According to MACE-MPA-0 (machine-learned potential), MgCuPCl in I-4m2 has a formation energy of -0.57 eV/atom.
According to LDA, HgZn5Te6 in Cm, monoclinic ((100) in-plane biaxial strain of -3%, no out-of-plane cell relaxation) has a mean electron effective mass of 0.07 m_e.
According to PBEsol, LaCo2Ge2 in I4/mmm, tetragonal has a volume of 16.5 Å³/atom.
According to Stillinger-Weber (force field), Cd2Zn2S3Se in P3m1, trigonal (biaxially strained by +3% in the (0001) plane) has a lowest optical phonon at the zone centre (negative if imaginary) of 62.38 cm⁻¹.
At the PBE level, Zn3S2Te in I-4m2, tetragonal ((001) in-plane biaxial strain of -4.5%, no out-of-plane cell relaxation) shows a mean distance to the nearest neighbour of 2.357 Å, a shortest distance from Zn to its first shell of neighbours of 2.318 Å and a longest distance from Zn to its first shell of neighbours of 2.547 Å.
According to PBE, Hf2P in P-62m, hexagonal ((0001) in-plane biaxial strain of +3%, no out-of-plane cell relaxation) has a calculated band gap of 0.00 eV.
According to HSE06, InBN2 in P-3m1, trigonal has a calculated band gap of 0.00 eV.
At the PBEsol level, W4CoCu in R-3m, rhombohedral shows a volume of 15.7 Å³/atom.
At the PBEsol level, TiNbRu2 in Fm-3m, cubic (at 10 GPa) shows a lowest optical phonon at the zone centre (negative if imaginary) of 195.6 cm⁻¹.
At the r2SCAN level, Nb5Mn5Si6 in P31m, trigonal (at 4 GPa) shows a net magnetic moment of 0.86 μB/atom.
According to r2SCAN, NaCdFeF6 in P321, trigonal has a net magnetic moment of 0.56 μB/atom.
At the PBE level, ScNaInHg in P4/nmm, tetragonal shows a formation energy of -0.24 eV/atom.
At the PET-OMat-S (machine-learned potential) level, titanium disulfide in Fm-3m, cubic shows a volume of 17.7 Å³/atom. Experiment gives TiS2 (C2/m) a volume of 39.12 Å³/atom (diffraction).
According to SCAN, MnFePtCo5 in Pmmm, orthorhombic (uniaxial [010] strain of -2%) has a density of states within about 0.2 eV of the Fermi level of 0.543 states/eV per atom, a spin polarisation near the Fermi level of -43.18 % and a largest spin moment on one atom of 3.596 μB.
According to PBEsol, Ta2Nb2As4SbP3 in Cm (-1.5% biaxial strain in the (010) plane, other dimensions held) has a mean distance to the nearest neighbour of 2.538 Å, a shortest distance from Sb to its first shell of neighbours of 2.479 Å and a longest distance from Sb to its first shell of neighbours of 2.794 Å.
At the LDA level, a nanosheet of ordered InTe0.5Se0.5 (remark: doubtful) shows an ionization energy of 5.44 eV.
At the vdW-DF-C09 level, ordered Zr1.5Ti1.5Hg in R32, rhombohedral shows a lowest optical phonon at the zone centre (negative if imaginary) of 90.31 cm⁻¹.
At the LDA level, ReSTe in P3m1, trigonal shows a density of states within about 0.4 eV of the Fermi level of 0.707 states/eV per atom.
At the LDA level, MnFeCo3Pd3 in Pmmm, orthorhombic shows a longest distance from Pd to its first shell of neighbours of 2.638 Å.
According to PET-OMat-S (machine-learned potential), Zr2TiN3 in P2/m, monoclinic has a lowest optical phonon at the zone centre (negative if imaginary) of 127.4 cm⁻¹.
According to PBE, LiCaTiH6 in F-43m, cubic (with the lattice vectors of LiSrTiH6) has a mean distance to the nearest neighbour of 1.970 Å and a mean distance from the Ca site to its 12 nearest neighbours of 2.713 Å.
At the MS2 level, L10 MnPd in P4/mmm, tetragonal shows a density of states within about 0.4 eV of the Fermi level of 0.385 states/eV per atom and a largest spin moment on one atom of 3.909 μB. Experimentally, MnPd (CuAuI type, P4/mmm) has an ordered moment of 4.4 μB (for Mn, 298 K, neutron diffraction).
At the PBE level, WGePbO6 in P2 (remark: doubtful: it includes the strain energy of another functional's geometry) shows a formation energy of -1.65 eV/atom.
According to PET-OMat-S (machine-learned potential), C in Fd-3m (remark: without LO-TO splitting) has a highest zone-center phonon frequency of 1244 cm-1. As measured, it has a highest zone-centre phonon of 1332 cm⁻¹ (diamond, single crystal, T2g, Raman).
According to r2SCAN, rock-salt rubidium chloride in Fm-3m, cubic has a calculated smallest direct gap of 5.553 eV. Experimentally, RbCl (Fm-3m) has a band gap of 8.5 eV (rock salt, mostly low-temperature values).
According to PBEsol, In2GaSbAs2 in P3m1, trigonal has a formation energy of -0.13 eV/atom.
According to PBE+D3(BJ), ordered GaSe0.5S0.5 in P-6m2, hexagonal has a lattice constant a of 3.692 Å, a lattice constant c of 15.71 Å, a density of 4.486 g/cm³ and a mean distance to the nearest neighbour of 2.416 Å.
According to PBEsol, Mg2GeSiO6 in Cc, monoclinic (biaxially strained by +1.2% in the (010) plane) has a calculated band gap of 3.25 eV.
At the PBE+D3(BJ) level, Hf2S2SeTe in P3m1, trigonal shows a density of states within about 0.2 eV of the Fermi level of 0.362 states/eV per atom.
At the PBE level, Al2GaP2As in P3m1 (+1.5% biaxial strain in the (10-10) plane) shows a calculated smallest direct gap of 1.296 eV.
At the PET-OMat-S (machine-learned potential) level, MgTe in F-43m (remark: without LO-TO splitting) shows a highest zone-center phonon frequency of 224 cm-1. When MgTe (phase not stated) is measured, the zone-centre TO phonon is 235 cm⁻¹ (300 K, Raman spectroscopy).
At the MACE-MPA-0 (machine-learned potential) level, SrAl2TiO6 in P4/mmm, tetragonal (remark: without LO-TO splitting) shows a highest zone-center phonon frequency of 875 cm-1.